crystal & symmetry & measured & functional & remark & result \\
\hline
Y4Si2O7N2 & P21/c, no. 14 & - & hybrid DFT (HSE06) & - & calculated minimum direct band gap 5.24 eV \\
chalcopyrite lithium indium ditelluride & I-42d, no. 122 & band gap = 1.5 eV (tetragonal, direct) & hybrid DFT (HSE06) & - & calculated minimum direct band gap 2.32 eV; calculated E_g^SOC 2.02 eV \\
Ba2(PO4)Br & Pbcm, no. 57 & - & hybrid DFT (HSE06) & - & calculated minimum direct band gap 5.92 eV \\
Sr6YAl(BO3)6 & R-3 & - & hybrid DFT (HSE06) & - & calculated minimum direct band gap 6.85 eV \\
Ca4Bi2O & Pnma, no. 62 & - & hybrid DFT (HSE06) & - & calculated minimum direct band gap 1.15 eV \\
CsLiGa2Te2S2 & C2/m & - & r²SCAN+rVV10 & - & calculated minimum direct band gap 1.89 eV \\
Ni(C4H6N8)(N3)2 & P-1 & - & hybrid DFT (HSE06) & - & calculated minimum direct band gap 4.41 eV \\
fergusonite-type neodymium orthotantalate & - & - & hybrid DFT (HSE06) & 4f levels left out & calculated minimum direct band gap 5.83 eV \\
CsMgBi & P4/nmm & - & hybrid DFT (HSE06) & - & calculated minimum direct band gap 1.10 eV; calculated E_g^SOC 0.40 eV \\
Ti8O15 & P-1, no. 2 & - & r²SCAN+U & - & calculated minimum direct band gap 0.66 eV \\
NaSrGeSe & P-42m, no. 111 & - & hybrid DFT (HSE06) & - & calculated minimum direct band gap 0.66 eV; calculated E_g^SOC 0.19 eV \\
BaSiTeO6 & P312, no. 149 & - & hybrid DFT (HSE06) & - & calculated minimum direct band gap 5.55 eV \\
KMg2BiTe & Pnnm, no. 58 & - & HSE06+D3 & - & calculated minimum direct band gap 1.88 eV; calculated E_g^SOC 1.51 eV; theoretical density 4.49 g/cc; E_hull (compound itself excluded from the hull) 16 meV per atom \\
Cu3Ga2IrO6 & C2/m, no. 12 & - & hybrid DFT (HSE06) & - & calculated minimum direct band gap 2.81 eV \\
Na3Li(SO4)2 & P-1, no. 2 & - & hybrid DFT (HSE06) & - & calculated minimum direct band gap 7.48 eV \\
BeGa2GeN4 & Pmn21, no. 31 & - & DFT (r2SCAN) & - & calculated minimum direct band gap 3.15 eV \\
KTaWO6 & Cc, no. 9 & - & hybrid DFT (HSE06) & - & calculated minimum direct band gap 3.75 eV; calculated E_g^SOC 3.67 eV; theoretical density 6.30 g/cc; E_hull (compound itself excluded from the hull) 51 meV per atom \\
La2O3 & P63mc & La2O3 (C-form, Ia-3): optical gap = 5.6 eV (film, onset of strong absorption, UV absorption edge) & hybrid DFT (HSE06) & - & calculated minimum direct band gap 5.24 eV \\
MgCd2BeS4 & I-4, no. 82 & - & hybrid DFT (HSE06) & - & calculated minimum direct band gap 3.37 eV; calculated E_g^SOC 3.34 eV \\
Si13Se2 & P-4m2 & - & hybrid DFT (HSE06) & - & calculated minimum direct band gap 0.80 eV; calculated E_g^SOC 0.79 eV \\
BaBeH4 & Pnma, no. 62 & - & hybrid DFT (HSE06) & - & calculated minimum direct band gap 4.75 eV \\
Rb2(NO2)Br & Amm2, no. 38 & - & HSE06+D3 & - & calculated minimum direct band gap 4.67 eV; calculated E_g^SOC 4.60 eV; theoretical density 3.58 g/cc; E_hull (compound itself excluded from the hull) 10 meV per atom \\
Rb3Zr2I6Br & C2/c, no. 15 & - & hybrid DFT (HSE06) & - & calculated minimum direct band gap 1.03 eV \\
ordered In0.5Ga1.5O3 & P-1, no. 2 & In0.5Ga1.5O3 (alloy): band gap = 4.55 eV (PLD film); In0.5Ga1.5O3 (alloy, monoclinic beta-Ga2O3 type (dominant), C2/m): band gap = 4.55 eV (film) & hybrid DFT (HSE06) & - & calculated minimum direct band gap 3.78 eV; calculated E_g^SOC 3.76 eV \\